Simulation summary

formula; space group; functional; result; experiment
hafnium titanium nickel silicide Hf2TiNiSi4; Pm; MACE-MPA-0 (machine-learned potential); frequency of the lowest Γ-point optical mode (negative values denote imaginary frequencies) 85.77 cm^-1; -
LaSbTe; P4/nmm; DFT (PBE); "unit cell dimension a 4.423 Å; unit cell dimension c 9.644 Å; mass per unit volume 6.833 g/cm^3; mean nearest-neighbour distance 3.214 Å"; a = 4.44 Å